Simulation summary

* TaRuNiCu [No. 2]: HSE12s near-Fermi-level density of states (DOS, window half-width ≈ 0.4 eV) 0.225 states/eV per atom
* Ba$_4$NiPt [No. 10]: MGGAC near-Fermi-level density of states (DOS, window half-width ≈ 0.4 eV) 0.689 states/eV per atom
* FeNi$_5$Zn$_2$C$_2$ [No. 139]: GGA-PBEsol near-Fermi-level density of states (DOS, window half-width ≈ 0.4 eV) 0.670 states/eV per atom, modulus of rigidity (Hill average) 89.55 GPa, E$_{VRH}$ 237.4 GPa, highest Gamma-point phonon wavenumber of the calculated cell 833.7 cm-1, alloy formation enthalpy from the Pm$\bar{3}$m parent compounds Fe$_3$ZnC and Ni$_3$ZnC -2.152 meV per atom, Poisson's ratio ν$_H$ in the Hill approximation 0.326
* Ti$_3$TaNb$_2$Mo$_3$Al$_3$ [No. 35]: GGA-PBEsol near-Fermi-level density of states (DOS, window half-width ≈ 0.4 eV) 0.564 states/eV per atom, modulus of rigidity (Hill average) 78.48 GPa, E$_{VRH}$ 203.3 GPa, highest Gamma-point phonon wavenumber of the calculated cell 327.5 cm-1, alloy formation enthalpy from the P4mm parent compounds TiNbMoAl and TiTaMoAl 0.228 meV per atom, Poisson's ratio ν$_H$ in the Hill approximation 0.295
* NbP (niobium monophosphide) [No. 109]: r²SCAN near-Fermi-level density of states (DOS, window half-width ≈ 0.4 eV) 0.226 states/eV per atom, modulus of rigidity (Hill average) 116.0 GPa, E$_{VRH}$ 290.6 GPa, elastic stiffness c11 348.2 GPa, elastic stiffness c12 151.7 GPa, elastic stiffness c13 124.9 GPa [experiment: C11 = 350 GPa (tetragonal non-centrosymmetric, single crystal, 77 K, ultrasound pulse-echo)]
* BaCrSO [P21/m]: EV93 near-Fermi-level density of states (DOS, window half-width ≈ 0.4 eV) 0.610 states/eV per atom, maximum local spin moment 2.819 μ_B
* TaNbRu3 [Cmcm]: HSE06 near-Fermi-level density of states (DOS, window half-width ≈ 0.4 eV) 0.385 states/eV per atom, highest Gamma-point phonon wavenumber of the calculated cell 292.3 cm-1, alloy formation enthalpy from the I4/mmm parent compounds Ta$_2$Ru$_3$ and Nb$_2$Ru$_3$ -1.261 meV per atom
* Ba$_4$Pt$_2$ZnCuSb$_4$ [No. 44], -2% uniaxial strain parallel to [001]: GGA-PBEsol near-Fermi-level density of states (DOS, window half-width ≈ 0.4 eV) 0.284 states/eV per atom, energy difference ΔE with respect to the unstrained lattice 3.284 meV per atom, longitudinal stress in uniaxial tension (+) or compression (−) -1.879 GPa
* Mo2Co5NiAl4 [I4/mmm]: LDA near-Fermi-level density of states (DOS, window half-width ≈ 0.4 eV) 0.660 states/eV per atom
* Ti4MoWAl6 [C2/m]: LDA near-Fermi-level density of states (DOS, window half-width ≈ 0.4 eV) 0.630 states/eV per atom
* anti-NiAs-type niobium mononitride: HSE06 near-Fermi-level density of states (DOS, window half-width ≈ 0.4 eV) 0.150 states/eV per atom
* NTe$_2$O [No. 2]: PBEsol+D3 near-Fermi-level density of states (DOS, window half-width ≈ 0.4 eV) 0.234 states/eV per atom
* CuAlGaO$_4$ [No. 74]: r2SCAN+D3(BJ)-ATM (remark: doubtful: the cells may differ in a second way, such as a distortion that only some of them made, so their differences needn't come from the stated change) near-Fermi-level density of states (DOS, window half-width ≈ 0.4 eV) 0.143 states/eV per atom
* CoAs [Pnma]: LDA near-Fermi-level density of states (DOS, window half-width ≈ 0.4 eV) 0.551 states/eV per atom
* TiTaSi [No. 139]: optB86b-vdW near-Fermi-level density of states (DOS, window half-width ≈ 0.4 eV) 0.619 states/eV per atom
* NbWS$_4$ [No. 10]: optB88-vdW near-Fermi-level density of states (DOS, window half-width ≈ 0.4 eV) 0.473 states/eV per atom
* Sr3TiAl2O9 [P-3m1]: GGA-PBEsol near-Fermi-level density of states (DOS, window half-width ≈ 0.4 eV) 0.561 states/eV per atom, modulus of rigidity (Hill average) 98.73 GPa, E$_{VRH}$ 247.9 GPa, elastic stiffness c11 301.2 GPa, elastic stiffness c12 103.8 GPa, elastic stiffness c13 101.6 GPa
* Ca$_2$ScSe$_3$ [No. 12]: LDA near-Fermi-level density of states (DOS, window half-width ≈ 0.4 eV) 0.438 states/eV per atom
* CaMgSc$_4$In$_6$ [No. 12]: HISS near-Fermi-level density of states (DOS, window half-width ≈ 0.4 eV) 0.488 states/eV per atom, highest Gamma-point phonon wavenumber of the calculated cell 253.3 cm-1, alloy formation enthalpy from the Cmmm parent compounds MgSc$_2$In$_3$ and CaSc$_2$In$_3$ 14.49 meV per atom
* AgAs$_2$F$_{12}$ [No. 2]: r2SCAN+D3(BJ) near-Fermi-level density of states (DOS, window half-width ≈ 0.4 eV) 0.195 states/eV per atom, highest Gamma-point phonon wavenumber of the calculated cell 762.0 cm-1
* ordered CoNiAs$_{0.5}$P$_{0.5}$ [No. 74]: vdW-DF2 (remark: doubtful: the average over energy may be far from the value at the Fermi level itself, and can even change the other way) near-Fermi-level density of states (DOS, window half-width ≈ 0.4 eV) 0.615 states/eV per atom
* pyrochlore Lu2V2O7 [Fd-3m]: AM05 near-Fermi-level density of states (DOS, window half-width ≈ 0.4 eV) 0.484 states/eV per atom, spin polarization near E$_F$ 97.86 %, maximum local spin moment 0.974 μ_B [experiment: ordered moment = 0.97 μB (powder, for V, 5 K, SQUID saturation moment per V)]
* Ni$_3$Sb [No. 139]: r²SCAN near-Fermi-level density of states (DOS, window half-width ≈ 0.4 eV) 0.809 states/eV per atom
* Sn2Pb5Si [R3m]: r²SCAN near-Fermi-level density of states (DOS, window half-width ≈ 0.4 eV) 0.216 states/eV per atom, modulus of rigidity (Hill average) 15.53 GPa, E$_{VRH}$ 40.56 GPa, elastic stiffness c11 57.50 GPa, elastic stiffness c12 24.15 GPa, elastic stiffness c13 21.64 GPa